HfSe in P-6m2, (10-10) surface by r2SCAN+rVV10 => surface energy per unit area 1.8 J/m^2
Ni4TiGeO8 in F-43m by harmonic phonons (r2SCAN+U, with PBEsol+U's Born charges) => r2SCAN+U frequency of the lowest zone-center optical mode (imaginary reported as negative) 163 cm⁻¹, mean phonon wavenumber at the r²SCAN+U level 377 cm⁻¹, E_ZPE (r²SCAN+U) 70.1 meV atom⁻¹, phonon ω_max (r2SCAN+U) 787 cm⁻¹, r2SCAN+U lattice heat capacity per unit volume at 298 K in the harmonic approximation 3.049 MJ/(m³·K)
CdHgMg₂S₄ in I-42m by r2SCAN+rVV10 => lattice contribution to the thermal conductivity along a at room temperature (Boltzmann transport, r2SCAN functional) 4.33 W/m-K, κL along b at room temperature (r2SCAN, phonon BTE) 4.33 W/m-K, lattice thermal conductivity along the c axis at room temperature (BTE, r2SCAN) 1.90 W/m-K, thermal-conductivity-weighted median phonon mean free path at room temperature from r2SCAN BTE calculations 14.4 nm, Tr(κL)/3 of the isotopically pure material at room temperature (BTE, r2SCAN functional) 3.58 W/m-K, four-phonon contribution to the total scattering rate of heat-carrying phonons at room temperature (BTE, r2SCAN) 25.0 %
Cu₂Ba₂O₅ in Pna2₁ by r2SCAN+U => ρ_calc 5.28 g/cc, energy above the convex hull of competing phases 40 meV atom⁻¹
Ta₅Se₂ in I4/mmm, (001) surface by r2SCAN+rVV10 => vacuum work function 3.9 eV
Cu3Au-type Ni₃Mn, j: 1.2, double counting: fixed, bands: r2scan, kelvin: 600 by r2SCAN+DMFT at 600 K with J = 1.2 eV and a fixed double counting, paramagnetic, with an assumed rate for phonons => DMFT-calculated dc resistivity in the PM phase at 600 K 62 μΩ cm, Seebeck coefficient S of the paramagnetic phase at T = 600 K from DMFT 12.2 μV/K
AlGaSb₂ in I-42d by HSEsol => magnetic moment 0.0 μB per atom
TaNb3C4 in Cmmm by r2SCAN => ρ_calc 9.39 g/cc, energy above the convex hull of competing phases 12 meV atom⁻¹, cohesive energy (E_coh) 7.85 eV per atom, density of states at the Fermi level 0.33 per eV per atom
HgGaSbTe in R3m by r2SCAN+rVV10 => G-modulus 22 GPa, Young's modulus E 58 GPa
SrLiAs in Pnma by r2SCAN => r2SCAN electronic dielectric constant 7.62
Cu8Ge in I4/mmm by r2SCAN => CIELAB a* − b* -5.3
RuSi₂ in Cmce by MPB, on r2SCAN with the gap of HSE06 (remark: the shortest wavelength that was tried) => minimum wavelength for anomalous GVD in a waveguide 1229 nm
Zr₄C₂O in C2/m, (100) surface by r2SCAN => surface energy per unit area 1.8 J/m^2
weberite-type Na₂Te₂O₇ by r2SCANh => electronic dielectric constant 3.32, lowest optical phonon frequency ω_opt(Γ) 88 cm⁻¹, highest Γ-point phonon frequency including LO–TO splitting 874 cm⁻¹
Sn₇Mn₅ in I4mm by r2SCAN => ρ_calc 7.20 g/cc, energy above the convex hull of competing phases 79 meV atom⁻¹, cohesive energy (E_coh) 3.21 eV per atom, density of states at the Fermi level 0.50 per eV per atom
SnAlAgS₄ in I-4 by r2SCANh => computed band gap 2.8 eV
Bi₆TeO₁₂ in R-3 by r2SCAN+rVV10 => heat of formation -1.3 eV per atom
α-P₄S₅, wavelength: 1064 by crystal optics for second-harmonic generation (r2SCAN+rVV10's bands, shifted to HSE06's gap) => Poynting-vector walk-off ρ (optimal PM direction, λ = 1064 nm) 4.8 °, refractive-index anisotropy at 1064 nm 0.187, shortest phase-matched second-harmonic wavelength 416 nm
rock salt BaTe in Fm-3m by HSE06 => computed direct gap Eg^dir 2.74 eV, ρ_calc 5.03 g/cc, energy above the convex hull of competing phases -298 meV atom⁻¹ [experimental value: density 5.13 g/cm³ (298 K)]
ZnCuAgSiTe₄ in I-4, (001) surface by r2SCAN+rVV10 => surface energy per unit area 0.5 J/m^2
NbPSe in Immm by PBEsol => cell volume per atom 17 Å³ per atom [experimental value: volume 17.15 Å³/atom (diffraction)]
zircon VTbO₄, (100) surface by r2SCAN (remark: 4f levels left out) => ionisation energy 7.6 eV
HfAl4C4 in P-3m1 by the Boltzmann equation for a metal (r2SCAN, scaled by Ziman's formula, with PBEsol's spin-orbit correction) => phonon contribution to the resistivity at 77 K from Ziman's formula with the r2SCAN functional and any spin-orbit coupling (SOC) correction 10.28 μΩ cm
wittichenite-type Cu₃SbS₃ by r2SCAN, of the electrons alone, at long wavelengths => linear birefringence 0.309, optical refractive index 3.116
scheelite-type ReKO₄ by r2SCAN => highest Γ-point phonon frequency without LO–TO splitting 998 cm⁻¹, phonon frequency ω of the strongest Raman-active mode with 120 < ω < 400 cm⁻¹ 343 cm⁻¹, Raman scattering efficiency of the strongest peak in the 120–400 cm⁻¹ range 65.2 10⁻⁹ per cm and steradian, area of the most intense Raman band in the 120–400 cm⁻¹ range as a percentage of the full-spectrum area 14 %, total Raman scattering efficiency in the 120–400 cm⁻¹ range (excluding LO modes) 164.6 10⁻⁹ per cm and steradian
GaCdSbTe in Pca2₁, temperature: 600, bands: hse06, carriers: holes, doping: 19 by AMSET without the carriers' screening of phonons (r2SCAN's bands fitted to HSE06's, with spin-orbit coupling) => S (AMSET, p = 10¹⁹ cm⁻³, T = 600 K) 347 μV/K, maximum p-type power factor at 600 K from AMSET 16.3 μW/(cm K²), peak thermoelectric power factor (PF) for holes along the most favorable axis calculated with AMSET at 600 K 17.2 μW/(cm K²), best-to-worst-axis S²σ ratio at 600 K from AMSET, at the hole concentration that maximises the best-axis S²σ 1.1, p-type zT_max at 600 K for an assumed κ_lat 0.65
TiV2O4 in Fd-3m, (210) surface by r2SCAN+rVV10 => surface energy per unit area 1.9 J/m^2
Cd₃Au in P6₃cm by r2SCAN => heat of formation -0.2 eV per atom
ZnCo₂Si in P4/mmm by PBEsol => G-modulus 95 GPa, Young's modulus E 247 GPa
Cu₂Ba₂O₃ in C2/m, (111) surface by r2SCAN => surface energy per unit area 0.4 J/m^2
Nb₂ThCaO₈ in C2 by r2SCAN => lattice contribution to the thermal conductivity along a at room temperature (Boltzmann transport, r2SCAN functional) 2.86 W/m-K, κL along b at room temperature (r2SCAN, phonon BTE) 2.31 W/m-K, lattice thermal conductivity along the c axis at room temperature (BTE, r2SCAN) 3.34 W/m-K, thermal-conductivity-weighted median phonon mean free path at room temperature from r2SCAN BTE calculations 16.9 nm, Tr(κL)/3 of the isotopically pure material at room temperature (BTE, r2SCAN functional) 2.88 W/m-K, four-phonon contribution to the total scattering rate of heat-carrying phonons at room temperature (BTE, r2SCAN) 9.6 %
ZnHf₂N in Cmcm by r2SCAN => cell volume per atom 15 Å³ per atom